PBEsol predicts that tetragonal ZrFeSi (P4/nmm, No. 129) has a mean atomic volume of 14.9 A^3/atom.
r2SCAN+D3(BJ) predicts that orthorhombic C₆H₂Br₂N₂O (P2₁2₁2₁, No. 19) has an electron band mass of 4.10 mₑ.
Measurements on unstrained Ba3In2O6 (I4/mmm) find a volume of 17.33 Å³/atom (diffraction). r2SCAN predicts that tetragonal Ba₃In₂O₆ (I4/mmm, No. 139) (-2.4% biaxial strain in the (001) plane) has a mean atomic volume of 16.9 A^3/atom.
rev-vdW-DF2 predicts that trigonal ZrSn₂S₆ (P3̄1m, No. 162) (P-31m order with 67% unlike pairs) has a mean atomic volume of 23.3 A^3/atom.
LDA gives Ti5Ge3O (P63/mcm) a density of states within about 0.4 eV of the Fermi energy of 0.594 states/eV per atom.
optB86b-vdW gives tetragonal Pd₅Ag₂Se (I4mm, No. 107) a mean atomic volume of 16.1 A^3/atom.
rVV10 gives monoclinic C₈H₄As₂ (P2₁/c, No. 14) (at 2 GPa) an electron band mass of 0.73 mₑ.
PET-OMAD-S (machine-learned potential) gives kesterite MgCu₂SnSe₄ a C44 of 28.32 GPa, a ν (Hill average) of 0.350, a polycrystalline longitudinal elastic wave velocity vl of 4.020 km s⁻¹, a vt (polycrystal) of 1.930 km s⁻¹ and an elastic Debye temperature θD of 225.4 K.
HSE06 gives monoclinic MoSbBi (C2/m, No. 12) a calculated bandgap of 0.00 eV.
mTASK gives triclinic C₁₄H₄S₁₂ (P1̄, No. 2) (-2% biaxial strain in the (001) plane) an electron band mass of 2.54 mₑ.
MACE-MPA-0 (machine-learned potential) predicts that HgFeRh4Al2 (P4/mmm) (remark: without LO-TO splitting) has a top zone-centre optical mode of 288 cm⁻¹.
PBEsol predicts that cubic PtMg₇ (Fm3̄m, No. 225) has a density of states within about 0.2 eV of the Fermi energy of 0.375 states/eV per atom.
v2-sregTM predicts that tetragonal RaCrS₂ (P4/nmm, No. 129) (spins alternating (100) planes) has a net spin moment of 0.00 μB per atom.
HSE06 predicts that MgSnF6 (P-31c) has a calculated bandgap of 7.57 eV.
HSE06 gives tetragonal Ba₃EuTi₄O₁₀ (I4/mmm, No. 139) a calculated bandgap of 0.00 eV.
r2SCAN gives rhombohedral HfTa₂NbC₃ (R3m, No. 160) an enthalpy of formation of -0.69 eV per atom.